β-Li$_{5}$AlO$_{4}$ | PBE | crystallographic density D$_{x}$: 2.20 g/cc | energy relative to competing phases: -24 meV atom⁻¹ | energy of cohesion: 4.61 eV per atom; vs expt.: Li5AlO4 (phase not stated): density 2.22 g/cm³
1T-MnS$_{2}$ (space group P-3m1, no. 164) | r2SCAN | formation energy per atom: -0.78 eV per atom; vs expt.: MnS2 (hauserite, Pa-3): formation enthalpy -223.8 kJ/mol (298.15 K)
Cs$_{5}$Co$_{2}$Fe$_{2}$O$_{9}$ (space group P1, no. 1) | r2SCAN+rVV10 (remark: the magnetic order is undecided) | magnetic moment per atom: 0.06 μB/atom
La$_{3}$CuO$_{5}$Cl (space group P4/nmm, no. 129) | r2SCAN+rVV10 | largest atomic magnetic moment: 0.48 μ_B | saturation magnetisation μ_0M_s: 0.00 T | ferromagnetic stabilization energy relative to the lowest competing magnetic order: -41 meV per magnetic atom
Cs3As (space group Fm-3m) | r2SCAN+rVV10 | magnetic moment per atom: 0.00 μB/atom
spinel LiTi$_{2}$O$_{4}$ | r2SCAN (remark: the magnetic order is undecided) | largest atomic magnetic moment: 0.22 μ_B | saturation magnetisation μ_0M_s: 0.10 T | abs(P(E$_{F}$)): 25 % | ferromagnetic stabilization energy relative to the lowest competing magnetic order: 4 meV per magnetic atom
LiCuO$_{2}$ (space group C2/m, no. 12) | the RPA on the volume (on PBEsol's orbitals) | RPA atomic volume: 9.43 A^3/atom
RbV$_{2}$F$_{6}$ (space group Fm-3m, no. 225) | r2SCAN+U | magnetic moment per atom: 0.00 μB/atom
MgP$_{2}$O$_{6}$ (space group I-42m, no. 121) | DD-r2SCANH | calculated E$_{gap}$: 11.23 eV
Tl2PtF6 (space group P-3m1), start: r²SCAN | GW (G0W0 from r2SCAN) | calculated E$_{gap}$: 5.23 eV
ordered Cs$_{0.5}$Li$_{1.5}$HgS$_{2}$ (space group I-4m2, no. 119) | r2SCAN | cell volume per atom: 23.1 A^3/atom
K$_{2}$AgHgCl$_{6}$ (space group P2$_{1}$/c, no. 14) | r2SCAN+rVV10 | cell volume per atom: 26.6 A^3/atom
BiMnO$_{2}$Cl (space group Cm, no. 8) | r2SCAN+rVV10 | calculated lowest direct bandgap: 1.12 eV
FeRhO$_{3}$ (space group P6$_{3}$/mmc, no. 194) | PBE+U | magnetic moment per atom: 0.00 μB/atom
Zn$_{3}$Ta$_{2}$O$_{8}$ (space group C2/c, no. 15) | r2SCAN | crystallographic density D$_{x}$: 7.16 g/cc | energy relative to competing phases: -1 meV atom⁻¹ | energy of cohesion: 5.75 eV per atom
BeSiO3 (space group Ibam) | r2SCAN | cell volume per atom: 10.5 A^3/atom
YOsGa$_{2}$ (space group Cmcm, no. 63) | r2SCAN | formation energy per atom: -0.46 eV per atom
Sm$_{4}$Fe$_{3}$TiO$_{12}$ (space group P-1, no. 2) | HSE06 (remark: 4f moments left out) | magnetic moment per atom: 0.20 μB/atom
BiSn2Se2Br3 (space group Cmc21) | r2SCAN+rVV10 | magnetic moment per atom: 0.00 μB/atom
RbLuCdF$_{6}$ (space group P-3, no. 147) | r2SCAN | energy relative to competing phases: 41 meV atom⁻¹
Al₂BiAsO₆ (space group R3, no. 146) | r2SCAN+rVV10 | crystallographic density D$_{x}$: 5.54 g/cc | energy relative to competing phases: 42 meV atom⁻¹ | energy of cohesion: 5.36 eV per atom
NiMn$_{2}$O$_{4}$ (space group Fdd2, no. 43) | r2SCAN | cell volume per atom: 10.5 A^3/atom; vs expt.: NiMn2O4 (Fd-3m): volume 10.77 Å³/atom (diffraction)
ScCrF$_{5}$ (space group C2/c, no. 15) | r2SCAN+U+rVV10 | formation energy per atom: -3.56 eV per atom
LaPtGe (space group I4$_{1}$md, no. 109), compare: elements | RPBE | RPBE equilibrium volume: 23.89 A^3/atom | RPBE formation energy: -1.090 eV per atom